Simulation summary

| formula | symmetry | method | result | experiment |
|---|---|---|---|---|
| NaBO2 | I-42d | HSE06 | V/N 8 Å^3/atom | NaBO2 (R-3c): volume 11.08 Å³/atom (diffraction) |
| B2 TlBr | - | r²SCAN | high-frequency dielectric constant ε∞ (r2SCAN) 5.67 | electronic permittivity 5.4 (table mostly at 300 K) |
| Cs2BiInBr6 | I4/m | r²SCAN+rVV10 | conduction-band effective mass 0.21 m_0 | - |
| Rb2LiAlF6 | Fm-3m | PBEsol | formation energy from the elements -3.2 eV per atom | - |
| NaGaCl4 | I-42m | r²SCAN+rVV10 | V/N 26 Å^3/atom | - |
| Na2Lu2B2TeO10 | P2_1/c | r²SCAN | magnetic moment per atom 0.0 μB per atom | - |
| RbLiMoO4 | P3 | r²SCAN+U | V/N 17 Å^3/atom | - |
| infinite-layer SrFeO2 | P4/mmm | r²SCAN+rVV10 | conduction-band effective mass 0.34 m_0 | - |